First-principles data

[rVV10] C8H4N2 (space group P2_1/c), under 1.5 GPa: volume = 10.0 Å³/atom; vs lab value: C8H4N2 (P21/c) at ambient pressure: volume = 11.77 Å³/atom (293 K, diffraction)